Compound  Space group  System  Method  Remark  Result  observed
SrPbTe2  R-3m  (11-20) facet, 7.1 Å thick  DFT-PBE  -  electron affinity 3.49 eV  -
Al2GaBAs4  P-42m  -  mBJ  -  hole mass (harmonic mean over directions) 0.262 m_e  -
TiHf2NbC4  C2/m  (010) facet, 4.8 Å thick  PET-MAD-S 1.6 (machine-learned potential)  -  surface energy 3.90 J/m2  -
Ga3Al2As5  Cm  tellurium substitutional on arsenic (Te_As) (site 4 of 5), substitution level 1/15  DFT-PBE  -  lattice constant a 7.116 Å; lattice constant b 4.113 Å; lattice constant c 16.84 Å; mean distance from the doped site to its 4 nearest neighbours 2.726 Å; change in volume per atom 2.564 %  -
GaAl2Sb3  P3m1  (11-20) surface, 10.9 Å film  r2SCAN+rVV10  doubtful: it includes the strain energy of another functional's geometry  surface energy 0.74 J/m2  -
MgZnAl4O8  F-43m  -  revPBE+D3  doubtful: it includes the strain energy of another functional's geometry  formation energy -2.86 eV/atom  -
NbS2I2  -  tellurium substitutional on iodine (Te_I) in a sheet, x_Te = 8.33%  DFT-PBEsol  -  ionization energy 5.27 eV  -
SrAl2Si2  P-3m1  indium substitutional on silicon (In_Si), substitution level 1/12  SevenNet-l3i5 (machine-learned potential)  -  substitution energy 0.83 eV  -
WMoP2As2  Cm  tellurium substitutional on arsenic (Te_As) (5-fold site), x_Te = 25%  DFT (LDA)  -  density of states within about 0.4 eV of the Fermi level 0.341 states/eV per atom  -
V  Im-3m  Hf substituting for V, 1 in 32  DFT-PBEsol  -  density of states within about 0.4 eV of the Fermi level 1.626 states/eV per atom  -
IrNi2Cu  Pmmm  (110) facet, 6.4 Å thick  DFT-PBE  -  work function 5.13 eV  -
Ge5SiC2  R3m  -  DFT (LDA)  -  density of states within about 0.4 eV of the Fermi level 0.130 states/eV per atom  -
AlGaO3  R3c  -  DFT-PBE  doubtful: it includes the strain energy of another functional's geometry  formation energy -2.39 eV/atom  -
lutetium (Lu)  P6_3/mmc  (0001) facet, 21.9 Å thick  DFT-PBE  -  mean distance to the nearest neighbour 3.389 Å; distance between the film's outermost nuclei 19.12 Å; shortest distance between two atoms 3.374 Å  -
MgGeNSb  P3m1  -  DFT-PBE  -  density of states within about 0.4 eV of the Fermi level 0.080 states/eV per atom  -
m-gallium telluride  -  -  PBE+D3(BJ)  -  lattice constant a 17.11 Å; lattice constant b 4.102 Å; lattice constant c 10.35 Å; density 5.549 g/cm³; mean distance to the nearest neighbour 2.561 Å; β of the conventional cell 102.9 °  a = 17.404, b = 4.077, c = 10.456 Å (on the paper's own axes), density 5.44 g/cm³ (monoclinic)